{"formula": "PbZrPBr", "sg": "No. 31", "case": "free-standing 2D crystal, 1L", "xc": "PBE+D3(BJ)", "mean distance to the nearest neighbour [Å]": 2.660, "height between the outermost atoms [Å]": 7.510, "lattice constant a [Å]": 3.576, "lattice constant b [Å]": 6.051}
{"formula": "PtCo2Fe", "sg": "No. 12", "xc": "EAM (force field)", "shear modulus (Hill average) [GPa]": 49.22, "Young's modulus (Hill average) [GPa]": 135.5}
{"formula": "VTl3Se3S", "sg": "No. 160", "xc": "TPSS", "remark": "doubtful", "electron effective mass [m_e]": 1.35}
{"formula": "InAlAs2", "sg": "P1", "xc": "hybrid DFT (HSE06)", "theoretical widest gap near the Fermi level [eV]": 1.440, "theoretical gap between filled and empty levels [eV]": 1.440}
{"formula": "Al4C2Si", "sg": "R-3m", "case": "(11-20) surface, 8.9 Å film", "xc": "PET-OMAD-S (machine-learned potential)", "surface energy [J/m2]": 1.37}
{"formula": "ordered Mg0.5Zn0.5O(10-10) slab", "sg": "No. 166", "case": "thickness t = 3.5 Å", "xc": "PBE+D3(BJ)", "electron affinity [eV]": 4.01}
{"formula": "Al4RuMo", "sg": "No. 65", "xc": "PET-OMAD-S (machine-learned potential)", "shear modulus (Hill average) [GPa]": 57.28, "Young's modulus (Hill average) [GPa]": 152.4, "Poisson's ratio (Hill average)": 0.330, "longitudinal speed of sound in a polycrystal [km/s]": 6.194, "transverse speed of sound in a polycrystal [km/s]": 3.121, "elastic Debye temperature [K]": 428.7}
{"formula": "IrCu", "sg": "P-6m2", "case": "(11-20) surface, 8.0 Å film", "xc": "DFT-LDA", "remark": "doubtful: it includes the strain energy of another functional's geometry", "surface energy [J/m2]": 2.85}
{"formula": "Ga4In2PSb3As2", "sg": "No. 6", "xc": "DFT (PBE)", "density [g/cm³]": 5.170, "mean distance to the nearest neighbour [Å]": 2.565, "lattice constant a [Å]": 7.471, "lattice constant b [Å]": 4.303, "lattice constant c [Å]": 10.54, "β of the conventional cell [°]": 90.17}
{"formula": "SnSiGe4N8", "sg": "Pm", "xc": "PET-OMAD-S (machine-learned potential)", "volume [Å³/atom]": 12.5}
{"formula": "InGaAl2N4", "sg": "Cm", "case": "(010) surface, 8.1 Å film", "xc": "PBE0@PBE", "theoretical band gap [eV]": 3.38}
{"formula": "NbTaHfC3", "sg": "No. 44", "xc": "DFT (PBEsol)", "lattice constant a [Å]": 3.176, "lattice constant b [Å]": 4.495, "lattice constant c [Å]": 9.531, "density [g/cm³]": 11.92, "mean distance to the nearest neighbour [Å]": 2.235, "shortest distance between two atoms [Å]": 2.226}
{"formula": "Sc4O3Se2S", "sg": "No. 5", "xc": "SevenNet-l3i5 (machine-learned potential)", "volume [Å³/atom]": 17.0}
{"formula": "ordered Cd0.75Zn0.25Se0.5Te0.5", "sg": "No. 156", "case": "neutral Cd on the Se site (next to 3 Cd and 1 Zn), 32-atom host supercell, chemical potentials taken from the elemental phases", "xc": "DFT (PBE)", "remark": "doubtful", "formation energy [eV]": 3.12}
{"formula": "SnNb3S8", "sg": "No. 44", "case": "neutral S vacancy (site 3 of 4), 24-atom host supercell, chemical potentials taken from the elemental phases", "xc": "PET-OMAD-S (machine-learned potential)", "remark": "doubtful: it includes the strain energy of another functional's geometry", "formation energy [eV]": 2.59}
{"formula": "FeCoNi", "sg": "Imm2", "xc": "PET-OMat-S (machine-learned potential)", "shear modulus (Hill average) [GPa]": 109.4, "Young's modulus (Hill average) [GPa]": 205.6, "lab value": "FeCoNi (alloy, Fm-3m): Young's modulus 174 GPa (isotropic average from single-crystal sound velocities); FeCoNi (Fm-3m): shear modulus 60 GPa (polycrystal)"}
{"formula": "Bi4AuSn4Cu", "sg": "No. 5", "xc": "PBE+D3(BJ)", "density of states within about 0.2 eV of the Fermi level [states/eV per atom]": 0.512}
{"formula": "CdZr3(111) slab", "sg": "No. 221", "case": "thickness t = 5.1 Å", "xc": "DFT (PBEsol)", "surface energy [J/m2]": 1.70}
{"formula": "NiCoB", "sg": "No. 69", "xc": "DFT (PBEsol)", "magnetic moment [μB/atom]": 0.18}
{"formula": "Ni5CuAl6", "sg": "Cmmm", "case": "(010) surface, 18.3 Å film", "xc": "r2SCAN+rVV10", "density of states within about 0.2 eV of the Fermi level [states/eV per atom]": 0.407}
{"formula": "CuGa2SiN4", "sg": "P-6m2", "xc": "PET-OMAD-S (machine-learned potential)", "bulk modulus [GPa]": 208}
{"formula": "PtNiCo6Si8", "sg": "No. 146", "xc": "DFT-LDA", "density of states within about 0.4 eV of the Fermi level [states/eV per atom]": 0.358}
{"formula": "TaGe2(0001) slab", "sg": "No. 180", "case": "thickness t = 11.3 Å", "xc": "DFT (PBE)", "density of states within about 0.2 eV of the Fermi level [states/eV per atom]": 0.707}
{"formula": "ordered In0.5Ga0.5AlO3", "sg": "No. 146", "xc": "SCAN", "remark": "doubtful: it includes the strain energy of another functional's geometry", "energy of mixing from GaAlO3 and InAlO3 in the R3c structure [meV/atom]": 17.49}
{"formula": "SnHfCd2O6", "sg": "No. 8", "xc": "SevenNet-0 (machine-learned potential)", "formation energy [eV/atom]": -1.94}
{"formula": "AgCd", "sg": "No. 123", "xc": "DFT (r2SCAN)", "density of states within about 0.4 eV of the Fermi level [states/eV per atom]": 0.249}
{"formula": "PdNiIn3", "sg": "P3m1", "case": "(11-20) surface, 8.9 Å film", "xc": "revPBE", "remark": "doubtful: it includes the strain energy of another functional's geometry", "surface energy [J/m2]": 0.76}
{"formula": "AlPt", "case": "thin (001)-oriented layer, ~7 Å thick, outermost Al replaced by Ge", "xc": "DFT-LDA", "work function [eV]": 4.90}
{"formula": "W3Te4S2", "case": "free-standing 2D crystal", "xc": "DFT (PBEsol)", "ionization potential [eV]": 4.91}
{"formula": "Ti4Nb2C3N3", "sg": "Pm", "xc": "DFT (PBEsol)", "mean distance from Nb to its 6 nearest neighbours [Å]": 2.185}
{"formula": "CrCuS2", "sg": "No. 160", "case": "with +3% equibiaxial strain applied parallel to (0001)", "xc": "B3LYP", "largest spin moment on one atom [μB]": 3.039, "lab value": "unstrained CrCuS2 (R3m): ordered moment 2.37 μB (for Cr, by neutron diffraction)"}
{"formula": "beta-Ga2O3", "sg": "C2/m", "case": "(001) surface, 11.4 Å film", "xc": "DFT (PBE)", "ionization potential [eV]": 6.78}